Calculated properties

CaCdHgF6 [Imm2] by SevenNet-l3i5 (machine-learned potential) => mean atomic volume 14.3 Å³ per atom
MgHf2C [P63/mmc] by r2SCAN-L => mean atomic volume 18.0 Å³ per atom
Pb3SiCl2 [C2/m] by DFT (LDA) => mean atomic volume 27.7 Å³ per atom
HfS [I41md], (001) plane strained biaxially by -1% by MACE-MPA-0+D3(BJ) (machine-learned potential) => mean atomic volume 16.7 Å³ per atom
Ti2RhPtGa2 [P-6m2], (0001) plane strained biaxially by +2.4% by DFT (PBEsol) => mean atomic volume 15.0 Å³ per atom
Cd4SeTe3 [Cmmm] by DFT (PBEsol) => mean atomic volume 25.8 Å³ per atom
AlB2-type HfB2 [P6/mmm] by OFR2 => mean atomic volume 9.8 Å³ per atom; vs observed: volume = 9.90 Å³/atom (diffraction)
Ag2CdGeS2TeSe [P1] by DFT (PBEsol) => mean atomic volume 25.0 Å³ per atom
AgCuAlGaTe4 [I-4] by hybrid DFT (HSE06) => mean atomic volume 29.2 Å³ per atom
Na2KPS4 [I-42m] by DFT (PBEsol) => mean atomic volume 24.5 Å³ per atom
TaReS3Te [P3m1] by rVV10 => mean atomic volume 21.3 Å³ per atom
Al2NP [R3m], (0001) plane strained biaxially by -1.5% by DFT (r2SCAN) => mean atomic volume 14.6 Å³ per atom